1. trigonal In₂PAs [P3m1, #156], -1.5% uniaxial strain along [0001], other dimensions held: GW (G₀W₀@PBE) calculated minimum direct band gap 0.721 eV
2. trigonal ZrSiGe₂ [P3m1, #156]: DFT (PBEsol) volume 25.1 Å³/atom
3. CsBaI3 [Pm-3m]: AM05 (remark: without LO-TO splitting) top zone-centre optical mode 134 cm⁻¹
4. rhombohedral GeSnSSe [R3m, #160], +2% biaxial strain in the (0001) plane: hybrid DFT (HSE06) calculated minimum direct band gap 0.319 eV
5. Fe2SeTe [P-6m2], +3% uniaxial strain along [1-100], other dimensions held: SevenNet-l3i5 (machine-learned potential) elastic strain energy 8.347 meV per atom, uniaxial stress (+ tensile, − compressive) 5.185 GPa
6. tetragonal Al₃IrW [I4mm, #107]: DFT (PBEsol) DOS within ~0.2 eV of EF 0.703 states/eV per atom
7. rhombohedral AlFe₂BiO₆ [R3, #146]: DFT (PBE) unit-cell parameter a 5.259 Å, c 14.14 Å, mass per unit volume 6.527 g/cc, average distance from each atom to its closest neighbor 1.983 Å, distance from aluminum to the closest atom in its first coordination shell 1.956 Å, longest Al bond length in the first coordination shell 1.967 Å
8. rhombohedral GdKO₂ [R3̄m, #166]: DFT (PBEsol) maximum site-projected spin moment 6.772 μ_B
9. ZnGa2 [P4/mmm]: DFT (PBE) calculated electronic band gap 0.00 eV
10. hexagonal Ga₃In₂Hf₃ [P6̄m2, #187]: DFT (PBE) volume 20.9 Å³/atom
11. hexagonal BiPb₂ [P6/mmm, #191]: SevenNet-0 (machine-learned potential) volume 32.0 Å³/atom
12. cubic NiFe₂ [Fd3̄m, #227]: DFT (r2SCAN) (remark: doubtful: it includes the strain energy of another functional's geometry) enthalpy of formation 0.26 eV per atom
13. tetragonal SnGe [I4̄m2, #119], +2% uniaxial strain along [110], other dimensions held: DFT (PBEsol) calculated electronic band gap 0.00 eV
14. rhombohedral Ga₂TeSe [R3m, #160], -0.75% biaxial strain in the (0001) plane: PBEsol+D3 elastic strain energy 1.101 meV per atom, mean in-plane stress σ∥ (positive = tensile) -0.713 GPa
15. monoclinic AlScN₂ [C2/m, #12], +4.5% shear strain between [010] and [100]: DFT (LDA) electron effective mass 0.33 m_e
16. rhombohedral CsGeCl₃, on the lattice of CsGeBr3: MACE-MPA-0 (machine-learned potential) bulk modulus 5 GPa
17. tetragonal CdHg₃S₂Te₂ [P4/mmm, #123], at 1.5 GPa: DFT (LDA) volume 23.1 Å³/atom
18. rhombohedral MgS₂ [R3̄m, #166], started as C2/m: revPBE+D4 (remark: doubtful) εs 8.7
19. cubic MoZrBa₂O₆ [Fm3̄m, #225]: DFT (r2SCAN) calculated electronic band gap 0.00 eV
20. monoclinic Al₂In₄N₅P [Cm, #8]: PET-OMAD-S (machine-learned potential) modulus of rigidity (Hill average) 54.11 GPa, Hill-averaged Young's modulus 142.3 GPa, ν_VRH 0.315, hardness (Vickers, empirical estimate) 8.171 GPa, polycrystalline longitudinal elastic wave velocity vl 5.953 km/s, polycrystalline shear wave velocity 3.092 km/s
21. orthorhombic Sn₄Pd [Ccce, #68], -1.5% uniaxial strain along [001], other dimensions held: DFT (r2SCAN) DOS within ~0.2 eV of EF 0.344 states/eV per atom, elastic strain energy 1.968 meV per atom, uniaxial stress (+ tensile, − compressive) -1.632 GPa
22. TiBr₂, nanosheet, +1.2% uniaxial strain along a shortest lattice vector: r²SCAN+rVV10 valence band maximum below the vacuum level 4.59 eV
23. Sc2InAl3N6 [Amm2], +2% biaxial strain in the (001) plane: LAK calculated electronic band gap 1.42 eV
24. ilmenite CdTiO3 [R-3], -1% biaxial strain in the (0001) plane: DFT (PBEsol) volume 11.7 Å³/atom; vs measured: unstrained CdTiO3 (R-3): volume 11.85 Å³/atom (diffraction)
25. corundum-type Mn₂O₃: PET-OMat-S (machine-learned potential) (remark: not the ground state) ΔE relative to Ia3̄ 62.46 meV per atom
26. hexagonal GaP [P6̄m2, #187]: DFT (PBE) enthalpy of formation 0.11 eV per atom; vs measured: GaP (sphalerite, F-43m): formation enthalpy -24.4 kcal/mol (298 K, dissociation pressure)
27. Ir2PtPdSi4 [Pm]: SevenNet-l3i5 (machine-learned potential) lowest optical phonon frequency at Γ (imaginary shown as negative) 33.62 cm⁻¹
28. tetragonal TaRuBa₂O₆ [P4/mmm, #123]: DFT (PBE) net spin moment 0.10 μ_B/atom
29. orthorhombic ZnCdGeO₄ [Imma, #74]: WC calculated electronic band gap 0.74 eV
30. orthorhombic Cd₂Ge₂SSeTe₂ [Pmm2, #25]: DFT (PBEsol) (remark: doubtful: it includes the strain energy of another functional's geometry) enthalpy of formation -0.26 eV per atom
31. cubic Ti [Fm3̄m, #225], -0.8% uniaxial strain along [110]: DFT (PBEsol) volume 16.6 Å³/atom; vs measured: unstrained Ti (P63/mmc): volume 17.66 Å³/atom (diffraction)
32. triclinic Si₂As₃PO₁₄ [P1, #1], -1% biaxial strain in the (001) plane: RPBE directional harmonic mean hole mass ⟨1/mh*⟩⁻¹ 2.492 m_e